Relaxed structures from a DFT study of K on Mo's site in MoSe2 (P63/mmc)

They can include metastable forms and reference structures, such as a clean host or a free molecule. Learned potentials proposed many of the starting structures, and made any amorphous part.

A periodic cell (KMo17Se36, charge -1), relaxed in HSE06 with forces of up to 0.12 eV/Å left:
54
Lattice="9.916 0 0 4.958 8.5875 0 0 0 13.0926" pbc="T T T"
Se 2.001 0.709 1.47
Se 7.986 0.789 1.491
Se 9.885 4.257 1.473
Se 4.972 0.925 1.607
Se 8.318 6.715 1.6
Se 11.548 6.714 1.609
Se 3.183 3.746 1.718
Se 6.606 3.801 1.664
Se 4.942 6.663 1.66
K 9.987 1.959 2.983
Mo 6.696 7.529 3.245
Mo 3.403 1.762 3.318
Mo 6.539 1.846 3.278
Mo 4.918 4.737 3.281
Mo 8.226 4.905 3.251
Mo 11.497 4.93 3.315
Mo 9.935 7.649 3.298
Mo 13.146 7.591 3.273
Se 1.838 0.819 4.944
Se 8.178 0.9 4.902
Se 3.224 3.77 4.887
Se 6.624 3.808 4.875
Se 4.957 6.678 4.876
Se 5.008 0.931 4.989
Se 9.897 4.061 4.959
Se 8.282 6.695 4.97
Se 11.576 6.737 4.984
Se 3.303 1.903 8.169
Se 6.614 1.905 8.171
Se 9.917 1.908 8.176
Se 4.956 4.769 8.164
Se 8.262 4.768 8.171
Se 11.564 4.77 8.167
Se 6.609 7.634 8.173
Se 9.916 7.633 8.171
Se 13.221 7.637 8.169
Mo 1.657 0.955 9.814
Mo 4.963 0.958 9.806
Mo 8.268 0.957 9.813
Mo 3.309 3.818 9.801
Mo 6.61 3.818 9.805
Mo 9.919 3.822 9.812
Mo 4.96 6.679 9.803
Mo 8.264 6.681 9.806
Mo 11.574 6.681 9.805
Se 3.31 1.91 11.443
Se 6.608 1.908 11.446
Se 4.954 4.767 11.444
Se 8.255 4.771 11.442
Se 11.576 4.772 11.441
Se 6.607 7.624 11.444
Se 9.917 7.631 11.443
Se 13.222 7.628 11.444
Se 9.916 1.91 11.454

A periodic cell (KMo17Se36, charge -1, net moment 4 μB), relaxed in HSE06:
54
Lattice="9.916 0 0 4.958 8.5875 0 0 0 13.0926" pbc="T T T"
Se 7.933 0.737 1.458
Se 1.966 0.763 1.465
Se 9.93 4.233 1.489
Se 4.955 0.922 1.626
Se 8.299 6.697 1.601
Se 11.528 6.705 1.578
Se 3.283 3.797 1.687
Se 6.636 3.793 1.688
Se 4.963 6.703 1.688
K 9.897 1.904 3.011
Mo 3.372 1.835 3.291
Mo 6.524 1.836 3.291
Mo 4.957 4.764 3.292
Mo 8.268 4.878 3.291
Mo 11.562 4.874 3.299
Mo 6.71 7.59 3.282
Mo 9.917 7.622 3.289
Mo 13.124 7.575 3.287
Se 3.287 3.798 4.9
Se 6.636 3.798 4.898
Se 4.964 6.71 4.889
Se 1.785 0.868 4.958
Se 4.955 0.924 4.96
Se 8.123 0.867 4.958
Se 9.915 4.003 4.955
Se 8.289 6.7 4.975
Se 11.549 6.702 4.978
Se 3.304 1.906 8.163
Se 6.614 1.906 8.164
Se 9.918 1.908 8.167
Se 4.959 4.77 8.157
Se 8.265 4.769 8.166
Se 11.567 4.77 8.164
Se 6.611 7.636 8.164
Se 9.916 7.634 8.166
Se 13.223 7.636 8.163
Mo 1.659 0.957 9.806
Mo 4.963 0.96 9.801
Mo 8.269 0.958 9.805
Mo 3.312 3.82 9.798
Mo 6.613 3.82 9.798
Mo 9.921 3.82 9.805
Mo 4.962 6.679 9.797
Mo 8.266 6.683 9.801
Mo 11.575 6.683 9.8
Se 3.31 1.912 11.439
Se 6.61 1.911 11.439
Se 9.918 1.908 11.446
Se 4.959 4.769 11.439
Se 8.258 4.77 11.436
Se 11.576 4.772 11.435
Se 6.608 7.627 11.437
Se 9.917 7.633 11.437
Se 13.225 7.628 11.436

A periodic cell (KMo17Se36, charge -2, net moment 3 μB), relaxed in HSE06:
54
Lattice="9.916 0 0 4.958 8.5875 0 0 0 13.0926" pbc="T T T"
Se 1.879 0.819 1.511
Se 8.046 0.83 1.503
Se 9.912 4.089 1.514
Se 4.964 0.932 1.602
Se 8.289 6.699 1.602
Se 11.551 6.701 1.601
Se 3.273 3.8 1.669
Se 6.641 3.803 1.669
Se 4.959 6.714 1.673
Mo 3.377 1.833 3.27
Mo 6.535 1.839 3.269
K 9.915 1.909 3.267
Mo 4.954 4.767 3.27
Mo 8.284 4.876 3.27
Mo 11.539 4.873 3.27
Mo 6.712 7.6 3.271
Mo 9.919 7.636 3.27
Mo 13.121 7.602 3.272
Se 4.966 0.931 4.939
Se 3.274 3.8 4.872
Se 6.641 3.802 4.869
Se 4.96 6.714 4.869
Se 8.291 6.696 4.939
Se 11.55 6.699 4.94
Se 1.878 0.819 5.026
Se 8.049 0.83 5.035
Se 9.912 4.085 5.026
Se 3.307 1.909 8.178
Se 6.611 1.909 8.178
Se 9.918 1.909 8.176
Se 4.958 4.772 8.174
Se 8.261 4.771 8.177
Se 11.571 4.772 8.176
Se 6.609 7.633 8.178
Se 9.915 7.634 8.18
Se 13.223 7.635 8.176
Mo 1.659 0.957 9.817
Mo 4.962 0.96 9.817
Mo 8.267 0.958 9.816
Mo 3.311 3.821 9.816
Mo 6.612 3.82 9.816
Mo 9.92 3.823 9.815
Mo 4.961 6.681 9.816
Mo 8.264 6.681 9.816
Mo 11.575 6.682 9.815
Se 3.307 1.909 11.456
Se 6.613 1.909 11.456
Se 9.917 1.91 11.456
Se 4.959 4.771 11.457
Se 8.262 4.77 11.453
Se 11.571 4.772 11.453
Se 6.61 7.632 11.455
Se 9.916 7.632 11.452
Se 13.222 7.634 11.454

A periodic cell (KMo17Se36, net moment 3 μB), relaxed in HSE06:
54
Lattice="9.916 0 0 4.958 8.5875 0 0 0 13.0926" pbc="T T T"
Se 7.901 0.729 1.448
Se 2.034 0.669 1.478
Se 9.87 4.325 1.495
Se 8.315 6.704 1.569
Se 11.535 6.691 1.627
Se 4.955 0.922 1.65
Se 3.28 3.797 1.693
Se 6.638 3.794 1.709
Se 4.96 6.701 1.707
K 9.945 1.94 2.855
Mo 3.371 1.849 3.31
Mo 6.532 1.83 3.314
Mo 4.954 4.759 3.313
Mo 8.246 4.918 3.319
Mo 11.564 4.864 3.314
Mo 6.733 7.549 3.305
Mo 9.9 7.614 3.313
Mo 13.118 7.588 3.301
Se 1.75 0.858 4.919
Se 8.179 0.9 4.893
Se 3.286 3.801 4.928
Se 6.639 3.799 4.923
Se 9.889 3.974 4.923
Se 4.962 6.712 4.91
Se 4.948 0.93 4.979
Se 8.292 6.704 5.032
Se 11.552 6.691 4.991
Se 3.301 1.904 8.161
Se 6.615 1.903 8.159
Se 9.917 1.907 8.168
Se 4.957 4.769 8.153
Se 8.268 4.768 8.16
Se 11.564 4.767 8.161
Se 6.61 7.638 8.161
Se 9.918 7.635 8.162
Se 13.22 7.638 8.159
Mo 1.657 0.958 9.805
Mo 4.963 0.96 9.796
Mo 8.268 0.957 9.804
Mo 3.311 3.819 9.793
Mo 6.612 3.819 9.789
Mo 9.92 3.819 9.803
Mo 4.961 6.679 9.79
Mo 8.267 6.683 9.793
Mo 11.575 6.682 9.795
Se 3.31 1.911 11.433
Se 6.607 1.913 11.431
Se 9.915 1.908 11.446
Se 4.959 4.769 11.43
Se 8.254 4.771 11.427
Se 11.576 4.771 11.431
Se 6.608 7.623 11.428
Se 9.918 7.633 11.43
Se 13.225 7.625 11.43

A periodic cell (KMo17Se36, charge +1), relaxed in DD-RSH-CAM:
54
Lattice="9.916 0 0 4.958 8.5875 0 0 0 13.0926" pbc="T T T"
Se 8.373 6.763 1.406
Se 2.138 0.45 1.48
Se 7.919 0.761 1.455
Se 9.714 4.513 1.49
Se 4.992 0.941 1.65
Se 6.532 3.803 1.701
Se 4.897 6.62 1.7
Se 11.565 6.73 1.653
Se 3.118 3.716 1.756
K 10.075 2.011 2.62
Mo 6.559 1.872 3.312
Mo 4.868 4.72 3.341
Mo 8.083 4.971 3.324
Mo 6.683 7.385 3.317
Mo 9.913 7.642 3.326
Mo 13.162 7.61 3.309
Mo 3.381 1.734 3.368
Mo 11.447 4.937 3.368
Se 8.329 0.996 4.819
Se 1.735 0.797 4.878
Se 3.163 3.744 4.946
Se 9.815 3.986 4.888
Se 5.021 0.928 5.013
Se 6.579 3.801 4.953
Se 4.923 6.663 4.95
Se 11.569 6.758 5.013
Se 8.287 6.704 5.087
Se 3.296 1.898 8.163
Se 6.613 1.899 8.164
Se 9.912 1.904 8.173
Se 4.944 4.759 8.157
Se 8.261 4.76 8.165
Se 11.557 4.763 8.164
Se 6.603 7.634 8.166
Se 9.918 7.633 8.166
Se 13.217 7.636 8.164
Mo 1.651 0.954 9.809
Mo 4.96 0.958 9.798
Mo 8.267 0.955 9.81
Mo 3.302 3.812 9.797
Mo 6.603 3.814 9.793
Mo 9.915 3.816 9.807
Mo 4.955 6.671 9.792
Mo 8.264 6.678 9.793
Mo 11.573 6.677 9.798
Se 3.306 1.905 11.437
Se 6.603 1.91 11.436
Se 4.948 4.761 11.434
Se 8.245 4.766 11.425
Se 11.569 4.768 11.436
Se 6.6 7.615 11.425
Se 9.917 7.63 11.427
Se 13.222 7.62 11.434
Se 9.914 1.906 11.453

A periodic cell (KMo17Se36, net moment 1 μB), relaxed in DD-RSH-CAM:
54
Lattice="9.916 0 0 4.958 8.5875 0 0 0 13.0926" pbc="T T T"
Se 2.098 0.625 1.475
Se 7.957 0.774 1.472
Se 9.85 4.388 1.481
Se 4.999 0.936 1.649
Se 8.347 6.733 1.554
Se 11.573 6.729 1.646
Se 3.187 3.75 1.744
Se 6.594 3.811 1.695
Se 4.946 6.66 1.7
K 10.034 1.987 2.81
Mo 6.575 1.869 3.312
Mo 4.92 4.739 3.325
Mo 8.2 4.922 3.3
Mo 6.717 7.502 3.297
Mo 9.941 7.646 3.327
Mo 13.17 7.611 3.312
Mo 3.41 1.775 3.36
Mo 11.507 4.932 3.36
Se 1.798 0.833 4.925
Se 8.277 0.956 4.895
Se 3.229 3.776 4.941
Se 6.622 3.817 4.932
Se 9.886 4.014 4.935
Se 4.963 6.684 4.926
Se 5.038 0.936 5.011
Se 8.303 6.702 5.038
Se 11.592 6.753 5.016
Se 3.313 1.91 8.178
Se 6.628 1.912 8.18
Se 9.928 1.916 8.186
Se 4.965 4.774 8.171
Se 8.276 4.774 8.181
Se 11.574 4.776 8.177
Se 6.62 7.644 8.182
Se 9.93 7.642 8.181
Se 13.233 7.646 8.179
Mo 1.668 0.965 9.824
Mo 4.976 0.967 9.814
Mo 8.282 0.966 9.824
Mo 3.32 3.826 9.81
Mo 6.621 3.827 9.811
Mo 9.931 3.828 9.822
Mo 4.971 6.684 9.81
Mo 8.278 6.689 9.814
Mo 11.587 6.69 9.814
Se 8.264 4.778 11.447
Se 11.587 4.779 11.45
Se 6.617 7.63 11.448
Se 9.93 7.64 11.449
Se 3.323 1.919 11.451
Se 6.619 1.919 11.454
Se 9.929 1.917 11.467
Se 4.965 4.774 11.452
Se 13.236 7.633 11.451

A periodic cell (KMo17Se36, charge -1, net moment 2 μB), relaxed in DD-RSH-CAM:
54
Lattice="9.916 0 0 4.958 8.5875 0 0 0 13.0926" pbc="T T T"
Se 1.879 0.817 1.53
Se 8.032 0.82 1.51
Se 9.91 4.087 1.545
Se 4.956 0.938 1.61
Se 8.289 6.698 1.58
Se 11.549 6.69 1.6
Se 3.29 3.811 1.658
Se 6.644 3.803 1.662
Se 4.96 6.719 1.663
Mo 3.364 1.847 3.266
Mo 6.545 1.842 3.267
K 9.902 1.893 3.302
Mo 4.964 4.776 3.267
Mo 8.287 4.891 3.269
Mo 11.545 4.861 3.268
Mo 6.725 7.593 3.266
Mo 9.909 7.627 3.265
Mo 13.124 7.603 3.266
Se 4.956 0.935 4.921
Se 3.291 3.809 4.876
Se 6.642 3.801 4.873
Se 4.96 6.721 4.87
Se 11.549 6.691 4.93
Se 1.903 0.803 5.016
Se 8.008 0.807 5.042
Se 9.91 4.109 5.01
Se 8.292 6.699 4.952
Se 3.307 1.91 8.179
Se 6.61 1.909 8.179
Se 9.917 1.908 8.176
Se 4.958 4.772 8.176
Se 8.261 4.772 8.178
Se 11.571 4.772 8.177
Se 6.61 7.633 8.181
Se 9.917 7.635 8.18
Se 13.222 7.633 8.178
Mo 1.659 0.958 9.817
Mo 4.962 0.961 9.816
Mo 8.266 0.958 9.816
Mo 3.311 3.821 9.816
Mo 6.613 3.821 9.816
Mo 9.921 3.823 9.814
Mo 4.962 6.682 9.817
Mo 8.265 6.683 9.816
Mo 11.575 6.683 9.816
Se 3.307 1.909 11.455
Se 6.611 1.909 11.455
Se 9.916 1.91 11.454
Se 4.959 4.771 11.456
Se 8.263 4.771 11.451
Se 11.57 4.772 11.453
Se 6.61 7.632 11.454
Se 9.917 7.634 11.452
Se 13.222 7.633 11.453

A periodic cell (KMo17Se36, charge -2, net moment 1 μB), relaxed in DD-RSH-CAM:
54
Lattice="9.916 0 0 4.958 8.5875 0 0 0 13.0926" pbc="T T T"
Se 1.89 0.801 1.512
Se 8.05 0.833 1.519
Se 9.906 4.118 1.512
Se 4.964 0.931 1.592
Se 8.295 6.704 1.59
Se 11.553 6.705 1.594
Se 3.26 3.789 1.673
Se 6.64 3.8 1.67
Se 4.957 6.701 1.664
Mo 3.385 1.818 3.271
Mo 6.532 1.838 3.269
K 9.934 1.931 3.266
Mo 4.949 4.762 3.27
Mo 8.275 4.9 3.272
Mo 11.532 4.887 3.271
Mo 6.705 7.58 3.268
Mo 9.918 7.637 3.27
Mo 13.134 7.597 3.27
Se 4.966 0.929 4.948
Se 3.261 3.789 4.868
Se 6.639 3.799 4.87
Se 4.959 6.702 4.876
Se 11.554 6.703 4.947
Se 1.89 0.802 5.023
Se 8.053 0.834 5.018
Se 9.905 4.114 5.031
Se 8.293 6.705 4.95
Se 3.306 1.909 8.176
Se 6.611 1.908 8.176
Se 9.917 1.909 8.175
Se 4.957 4.771 8.173
Se 8.26 4.771 8.175
Se 11.57 4.771 8.174
Se 6.609 7.632 8.177
Se 9.915 7.634 8.178
Se 13.222 7.635 8.174
Mo 1.659 0.957 9.817
Mo 4.962 0.961 9.817
Mo 8.268 0.958 9.816
Mo 3.31 3.821 9.816
Mo 6.612 3.82 9.816
Mo 9.92 3.824 9.815
Mo 4.96 6.681 9.816
Mo 8.264 6.681 9.816
Mo 11.575 6.682 9.815
Se 3.306 1.908 11.458
Se 6.612 1.907 11.458
Se 9.917 1.91 11.457
Se 4.958 4.769 11.459
Se 8.261 4.77 11.454
Se 11.571 4.771 11.456
Se 6.609 7.631 11.456
Se 9.916 7.632 11.454
Se 13.222 7.633 11.456

A periodic cell (KMo17Se36, charge -3, net moment 2 μB), relaxed in DD-RSH-CAM:
54
Lattice="9.916 0 0 4.958 8.5875 0 0 0 13.0926" pbc="T T T"
Se 1.888 0.812 1.5
Se 8.067 0.844 1.532
Se 9.914 4.107 1.504
Se 4.972 0.93 1.581
Se 8.289 6.702 1.598
Se 11.555 6.718 1.582
Se 3.247 3.783 1.69
Se 6.632 3.8 1.67
Se 4.952 6.697 1.667
Mo 3.398 1.79 3.271
Mo 6.53 1.842 3.268
K 9.955 1.933 3.267
Mo 4.949 4.761 3.27
Mo 8.266 4.887 3.271
Mo 11.517 4.918 3.269
Mo 6.697 7.57 3.269
Mo 9.927 7.646 3.27
Mo 13.137 7.587 3.272
Se 3.246 3.784 4.85
Se 6.632 3.799 4.868
Se 4.952 6.697 4.875
Se 8.289 6.702 4.942
Se 1.889 0.813 5.036
Se 8.07 0.842 5.005
Se 4.976 0.928 4.959
Se 9.913 4.103 5.037
Se 11.555 6.714 4.958
Se 3.306 1.909 8.174
Se 6.611 1.907 8.175
Se 9.917 1.91 8.174
Se 4.957 4.771 8.17
Se 8.26 4.77 8.173
Se 11.569 4.771 8.171
Se 6.608 7.633 8.174
Se 9.913 7.634 8.176
Se 13.222 7.636 8.171
Mo 1.659 0.956 9.816
Mo 4.961 0.96 9.817
Mo 8.268 0.958 9.816
Mo 3.311 3.821 9.816
Mo 6.611 3.82 9.816
Mo 9.919 3.825 9.816
Mo 4.96 6.68 9.816
Mo 8.262 6.68 9.816
Mo 11.575 6.681 9.814
Se 3.305 1.908 11.461
Se 6.613 1.906 11.461
Se 9.917 1.91 11.459
Se 4.958 4.769 11.462
Se 8.26 4.77 11.457
Se 11.571 4.772 11.458
Se 6.608 7.632 11.46
Se 9.916 7.63 11.457
Se 13.222 7.633 11.457

A periodic cell (KMo17Se36, charge -4, net moment 1 μB), relaxed in DD-RSH-CAM:
54
Lattice="9.916 0 0 4.958 8.5875 0 0 0 13.0926" pbc="T T T"
Se 1.876 0.822 1.509
Se 8.059 0.836 1.518
Se 9.905 4.055 1.504
Se 4.963 0.933 1.587
Se 8.292 6.68 1.595
Se 11.534 6.689 1.578
Se 3.266 3.8 1.677
Se 6.616 3.811 1.662
Se 4.951 6.734 1.683
Mo 3.394 1.833 3.271
Mo 6.519 1.861 3.266
K 9.926 1.906 3.287
Mo 4.945 4.782 3.269
Mo 8.254 4.866 3.268
Mo 11.529 4.888 3.269
Mo 6.734 7.594 3.271
Mo 9.916 7.623 3.269
Mo 13.083 7.595 3.272
Se 4.969 0.93 4.949
Se 3.265 3.801 4.863
Se 6.618 3.809 4.87
Se 4.952 6.731 4.862
Se 8.294 6.678 4.942
Se 1.891 0.814 5.042
Se 8.049 0.827 5.032
Se 9.904 4.066 5.045
Se 11.533 6.686 4.96
Se 3.308 1.909 8.171
Se 6.611 1.907 8.173
Se 9.919 1.909 8.171
Se 4.959 4.774 8.165
Se 8.261 4.769 8.168
Se 11.57 4.77 8.169
Se 6.608 7.629 8.17
Se 9.916 7.635 8.174
Se 13.221 7.636 8.167
Mo 1.661 0.953 9.815
Mo 4.961 0.962 9.819
Mo 8.269 0.957 9.815
Mo 3.312 3.822 9.816
Mo 6.611 3.821 9.815
Mo 9.919 3.825 9.816
Mo 4.96 6.68 9.816
Mo 8.26 6.677 9.815
Mo 11.576 6.678 9.815
Se 3.305 1.907 11.464
Se 6.615 1.907 11.464
Se 9.919 1.908 11.459
Se 4.961 4.772 11.467
Se 8.259 4.769 11.462
Se 11.57 4.77 11.461
Se 6.61 7.631 11.462
Se 9.916 7.629 11.458
Se 13.221 7.634 11.46

A periodic cell (KMo17Se36, charge -5), relaxed in DD-RSH-CAM:
54
Lattice="9.916 0 0 4.958 8.5875 0 0 0 13.0926" pbc="T T T"
Se 1.875 0.839 1.52
Se 8.062 0.84 1.492
Se 9.929 4.078 1.52
Se 4.977 0.94 1.587
Se 8.294 6.703 1.613
Se 11.569 6.712 1.595
Se 3.285 3.804 1.679
Se 6.643 3.811 1.666
Se 4.971 6.712 1.678
Mo 3.404 1.834 3.273
Mo 6.531 1.86 3.266
K 9.909 1.903 3.274
Mo 4.968 4.775 3.272
Mo 8.286 4.875 3.269
Mo 11.554 4.893 3.272
Mo 6.707 7.597 3.277
Mo 9.934 7.646 3.273
Mo 13.147 7.585 3.28
Se 3.285 3.805 4.865
Se 6.649 3.809 4.866
Se 4.97 6.705 4.882
Se 8.297 6.7 4.932
Se 1.881 0.836 5.03
Se 4.983 0.94 4.955
Se 9.928 4.074 5.023
Se 11.567 6.706 4.953
Se 8.063 0.835 5.054
Se 3.321 1.918 8.174
Se 6.625 1.913 8.172
Se 9.934 1.92 8.175
Se 4.976 4.785 8.159
Se 8.269 4.777 8.17
Se 11.585 4.779 8.174
Se 6.617 7.632 8.169
Se 9.929 7.643 8.173
Se 13.236 7.646 8.165
Mo 1.678 0.954 9.816
Mo 4.974 0.968 9.82
Mo 8.283 0.966 9.818
Mo 3.337 3.836 9.818
Mo 6.617 3.827 9.818
Mo 9.928 3.841 9.821
Mo 4.97 6.683 9.819
Mo 8.269 6.685 9.819
Mo 11.589 6.689 9.817
Se 3.32 1.917 11.465
Se 6.629 1.914 11.472
Se 9.935 1.918 11.462
Se 4.979 4.782 11.478
Se 8.264 4.777 11.466
Se 11.586 4.78 11.462
Se 6.618 7.637 11.469
Se 9.931 7.641 11.464
Se 13.234 7.644 11.465

A periodic cell (KMo17Se36, charge -1), relaxed in DD-RSH-CAM with forces of up to 0.11 eV/Å left:
54
Lattice="9.916 0 0 4.958 8.5875 0 0 0 13.0926" pbc="T T T"
Se 2.002 0.708 1.467
Se 7.984 0.788 1.486
Se 9.885 4.26 1.47
Se 4.971 0.925 1.606
Se 8.317 6.715 1.6
Se 11.549 6.713 1.609
Se 3.184 3.746 1.716
Se 6.606 3.802 1.663
Se 4.942 6.662 1.659
K 9.987 1.959 2.98
Mo 6.694 7.531 3.244
Mo 3.401 1.765 3.319
Mo 6.541 1.848 3.279
Mo 4.917 4.736 3.281
Mo 8.227 4.902 3.251
Mo 11.498 4.927 3.316
Mo 9.935 7.648 3.299
Mo 13.148 7.592 3.273
Se 1.837 0.819 4.947
Se 8.179 0.901 4.908
Se 3.224 3.771 4.891
Se 6.623 3.809 4.877
Se 4.958 6.678 4.878
Se 5.009 0.932 4.99
Se 9.895 4.059 4.962
Se 8.281 6.694 4.971
Se 11.578 6.736 4.984
Se 3.303 1.903 8.168
Se 6.614 1.905 8.169
Se 9.917 1.908 8.175
Se 4.956 4.768 8.162
Se 8.262 4.768 8.17
Se 11.564 4.77 8.166
Se 6.608 7.634 8.172
Se 9.916 7.633 8.17
Se 13.221 7.637 8.168
Mo 1.657 0.955 9.814
Mo 4.963 0.959 9.806
Mo 8.268 0.957 9.813
Mo 3.309 3.819 9.801
Mo 6.61 3.818 9.805
Mo 9.919 3.823 9.812
Mo 4.96 6.679 9.803
Mo 8.264 6.681 9.806
Mo 11.574 6.681 9.805
Se 3.31 1.91 11.444
Se 6.608 1.908 11.447
Se 4.954 4.767 11.444
Se 8.255 4.771 11.443
Se 11.576 4.772 11.442
Se 6.606 7.624 11.445
Se 9.917 7.631 11.443
Se 13.222 7.628 11.445
Se 9.916 1.91 11.454

A periodic cell (KMo17Se36, charge -1, net moment 4 μB), relaxed in DD-RSH-CAM:
54
Lattice="9.916 0 0 4.958 8.5875 0 0 0 13.0926" pbc="T T T"
Se 7.93 0.739 1.454
Se 1.971 0.764 1.464
Se 9.929 4.228 1.484
Se 4.955 0.921 1.621
Se 8.299 6.699 1.599
Se 11.53 6.705 1.582
Se 3.282 3.797 1.688
Se 6.636 3.794 1.687
Se 4.962 6.704 1.689
K 9.893 1.901 3.01
Mo 3.372 1.835 3.294
Mo 6.523 1.836 3.291
Mo 4.958 4.764 3.292
Mo 8.27 4.878 3.289
Mo 11.557 4.873 3.299
Mo 6.71 7.59 3.283
Mo 9.917 7.624 3.288
Mo 13.122 7.576 3.288
Se 3.287 3.8 4.901
Se 6.637 3.798 4.897
Se 4.964 6.711 4.891
Se 1.786 0.87 4.961
Se 4.956 0.925 4.964
Se 8.124 0.868 4.96
Se 9.916 4 4.958
Se 8.29 6.699 4.977
Se 11.549 6.7 4.979
Se 3.304 1.906 8.162
Se 6.614 1.906 8.163
Se 9.918 1.908 8.166
Se 4.959 4.77 8.156
Se 8.265 4.769 8.165
Se 11.567 4.77 8.162
Se 6.61 7.636 8.163
Se 9.916 7.634 8.166
Se 13.223 7.637 8.162
Mo 1.659 0.958 9.806
Mo 4.963 0.96 9.801
Mo 8.27 0.958 9.805
Mo 3.313 3.82 9.797
Mo 6.612 3.82 9.798
Mo 9.921 3.82 9.805
Mo 4.962 6.679 9.797
Mo 8.266 6.683 9.801
Mo 11.575 6.683 9.8
Se 3.31 1.911 11.439
Se 6.61 1.911 11.44
Se 9.918 1.908 11.447
Se 4.959 4.769 11.44
Se 8.258 4.77 11.437
Se 11.576 4.771 11.436
Se 6.608 7.627 11.438
Se 9.917 7.633 11.438
Se 13.225 7.628 11.437

A periodic cell (KMo17Se36, charge -1), relaxed in DD-RSH-CAM:
54
Lattice="9.916 0 0 4.958 8.5875 0 0 0 13.0926" pbc="T T T"
Se 1.981 0.75 1.477
Se 7.969 0.78 1.46
Se 9.908 4.212 1.481
Se 4.977 0.926 1.617
Se 8.304 6.703 1.594
Se 11.553 6.716 1.621
Se 3.226 3.77 1.698
Se 6.618 3.803 1.666
Se 4.945 6.682 1.665
K 9.925 1.921 3.038
Mo 3.386 1.783 3.303
Mo 6.545 1.852 3.284
Mo 4.934 4.749 3.282
Mo 8.241 4.893 3.266
Mo 11.502 4.903 3.299
Mo 6.706 7.551 3.259
Mo 9.925 7.639 3.294
Mo 13.142 7.598 3.281
Se 3.241 3.78 4.886
Se 6.625 3.808 4.888
Se 4.957 6.689 4.885
Se 1.846 0.828 4.96
Se 4.996 0.932 4.97
Se 8.139 0.875 4.968
Se 9.903 4.054 4.971
Se 8.281 6.692 4.978
Se 11.566 6.719 4.967
Se 3.305 1.905 8.163
Se 6.613 1.907 8.165
Se 9.918 1.908 8.168
Se 4.956 4.769 8.158
Se 8.264 4.769 8.164
Se 11.567 4.771 8.162
Se 6.61 7.635 8.167
Se 9.917 7.634 8.167
Se 13.222 7.636 8.164
Mo 1.658 0.956 9.808
Mo 4.963 0.959 9.801
Mo 8.268 0.957 9.806
Mo 3.31 3.819 9.797
Mo 6.611 3.82 9.799
Mo 9.92 3.822 9.805
Mo 4.961 6.679 9.799
Mo 8.265 6.681 9.801
Mo 11.575 6.681 9.801
Se 3.311 1.91 11.44
Se 6.61 1.91 11.441
Se 9.917 1.91 11.448
Se 4.957 4.769 11.44
Se 8.257 4.771 11.437
Se 11.575 4.772 11.438
Se 6.608 7.626 11.44
Se 9.917 7.632 11.438
Se 13.224 7.629 11.439

A periodic cell (KMo17Se36, charge -2, net moment 3 μB), relaxed in DD-RSH-CAM:
54
Lattice="9.916 0 0 4.958 8.5875 0 0 0 13.0926" pbc="T T T"
Se 1.879 0.819 1.508
Se 8.047 0.83 1.5
Se 9.911 4.09 1.511
Se 4.964 0.932 1.6
Se 8.29 6.699 1.6
Se 11.551 6.702 1.6
Se 3.273 3.8 1.669
Se 6.641 3.803 1.669
Se 4.959 6.715 1.673
Mo 3.376 1.831 3.27
Mo 6.536 1.838 3.269
K 9.915 1.91 3.267
Mo 4.954 4.767 3.27
Mo 8.285 4.876 3.27
Mo 11.537 4.872 3.27
Mo 6.712 7.6 3.271
Mo 9.919 7.636 3.27
Mo 13.121 7.604 3.272
Se 4.966 0.931 4.94
Se 3.273 3.799 4.872
Se 6.641 3.802 4.87
Se 4.96 6.714 4.87
Se 8.291 6.696 4.941
Se 11.551 6.699 4.942
Se 1.878 0.818 5.029
Se 8.05 0.83 5.038
Se 9.912 4.085 5.03
Se 3.307 1.909 8.177
Se 6.611 1.909 8.177
Se 9.918 1.909 8.175
Se 4.958 4.772 8.173
Se 8.261 4.771 8.176
Se 11.57 4.772 8.175
Se 6.609 7.633 8.178
Se 9.915 7.634 8.179
Se 13.223 7.635 8.175
Mo 1.659 0.957 9.817
Mo 4.962 0.96 9.817
Mo 8.267 0.958 9.816
Mo 3.311 3.821 9.816
Mo 6.612 3.821 9.816
Mo 9.92 3.824 9.815
Mo 4.961 6.681 9.816
Mo 8.264 6.681 9.816
Mo 11.575 6.682 9.815
Se 3.307 1.909 11.457
Se 6.612 1.908 11.457
Se 9.917 1.91 11.457
Se 4.959 4.77 11.458
Se 8.262 4.77 11.454
Se 11.571 4.772 11.454
Se 6.609 7.632 11.456
Se 9.916 7.632 11.453
Se 13.222 7.634 11.455

A periodic cell (KMo17Se36, net moment 3 μB), relaxed in DD-RSH-CAM:
54
Lattice="9.916 0 0 4.958 8.5875 0 0 0 13.0926" pbc="T T T"
Se 7.899 0.727 1.444
Se 2.035 0.671 1.474
Se 9.873 4.325 1.491
Se 8.313 6.706 1.57
Se 11.534 6.692 1.626
Se 4.956 0.923 1.65
Se 3.28 3.798 1.693
Se 6.639 3.793 1.708
Se 4.96 6.699 1.706
K 9.944 1.938 2.854
Mo 3.368 1.849 3.311
Mo 6.535 1.831 3.317
Mo 4.956 4.757 3.313
Mo 8.248 4.918 3.318
Mo 11.563 4.862 3.315
Mo 6.729 7.55 3.305
Mo 9.9 7.615 3.313
Mo 13.121 7.587 3.302
Se 1.748 0.86 4.924
Se 8.181 0.901 4.898
Se 3.287 3.803 4.929
Se 6.64 3.8 4.926
Se 9.889 3.974 4.926
Se 4.962 6.71 4.912
Se 4.948 0.932 4.98
Se 8.29 6.705 5.032
Se 11.554 6.692 4.993
Se 3.3 1.904 8.16
Se 6.615 1.902 8.158
Se 9.916 1.907 8.167
Se 4.956 4.769 8.152
Se 8.268 4.768 8.159
Se 11.563 4.767 8.16
Se 6.61 7.639 8.16
Se 9.918 7.635 8.161
Se 13.22 7.638 8.158
Mo 1.657 0.958 9.805
Mo 4.963 0.96 9.795
Mo 8.268 0.957 9.803
Mo 3.311 3.819 9.792
Mo 6.612 3.819 9.788
Mo 9.92 3.819 9.803
Mo 4.962 6.679 9.789
Mo 8.267 6.683 9.793
Mo 11.575 6.682 9.794
Se 3.31 1.911 11.434
Se 6.607 1.913 11.432
Se 9.915 1.908 11.447
Se 4.959 4.769 11.43
Se 8.253 4.771 11.427
Se 11.576 4.771 11.431
Se 6.607 7.623 11.429
Se 9.917 7.633 11.43
Se 13.225 7.625 11.431
